DFT results

compound & space group & case & measured & method & remark & result \\
\hline
tetragonal MnScNS & P4/mmm, #123 & - & - & HSE06 & doubtful: it includes the strain energy of another functional's geometry & heat of formation -1.19 eV per atom \\
tetragonal AlCuCo2 & P4/mmm, #123 & - & - & PBEsol & - & heat of formation -0.15 eV per atom \\
K2Zr2O5 & C2/m & on the lattice of K2Ti2O5 & - & HSE06 & - & strong-absorption onset (α = 10 μm⁻¹) 6.336 eV; reflectivity R(λ = 589 nm) 8.593 %; optical constant n at 589 nm 1.829; optical constant k at λ = 589 nm 0.000; optical constant n at 193 nm 2.374; optical constant k at λ = 193 nm 0.198 \\
monoclinic ordered HfMo0.5W0.5O5 & Pm, #6 & +0.5% biaxial strain parallel to (001) & - & PBEsol & - & V/N 12.8 Å3/atom \\
rhombohedral ULi6O6 & R-3m, #166 & +1% biaxial strain parallel to (0001) & - & HSE06 & doubtful & conduction-band effective mass 9.04 m_e \\
trigonal Pt4ZrS7Se3 & P3m1, #156 & -0.8% biaxial strain parallel to (0001) & - & r2SCAN+rVV10 & - & E(ε) − E(0) 1.590 meV atom⁻¹; average of the two in-plane principal stresses (tension taken as positive) -1.587 GPa \\
orthorhombic GaAu4Y & Cmmm, #65 & - & - & PET-OMat-S (machine-learned potential) & - & heat of formation -0.48 eV per atom \\
oxammite (C2H10N2O5) & - & external pressure of 8 GPa & - & r2SCAN+D3(BJ) & without LO-TO splitting & highest optical phonon frequency at Γ 3329 cm^-1 \\
CsTlHg2Sb2 & P-3m1 & - & - & r2SCAN & - & minimum optical phonon frequency ω_min at the Γ point (imaginary modes negative) 15.24 cm^-1 \\
L12 Ga3Sc & - & - & band gap 0 eV (a metal, no gap) & LDA & - & calculated band gap 0.00 eV \\
rutile VO2 & P42/mnm & -2.25% uniaxial strain along [110] & - & MACE-MPA-0 (machine-learned potential) & - & E(ε) − E(0) 4.989 meV atom⁻¹; applied uniaxial stress (σ > 0 for tension) -6.987 GPa \\
orthorhombic MoTiAs2 & Pmc2_1, #26 & ε_[001] = -2%, uniaxial & - & r2SCAN & - & first-shell Ti bond distance (max.) 2.959 Å; average transverse strain 0.627 % \\
orthorhombic Al6Fe5 & Immm, #71 & - & - & PBEsol & - & V/N 12.7 Å3/atom \\
cubic AuW3 & Pm-3n, #223 & - & - & HISS & doubtful & DOS within ~0.2 eV of EF 0.599 states/eV per atom \\
Ti6AlGaN2 & Amm2 & - & - & r2SCAN & - & heat of formation -1.15 eV per atom \\
AlCu5 & P2/m & - & - & HSE06 & - & heat of formation -0.10 eV per atom \\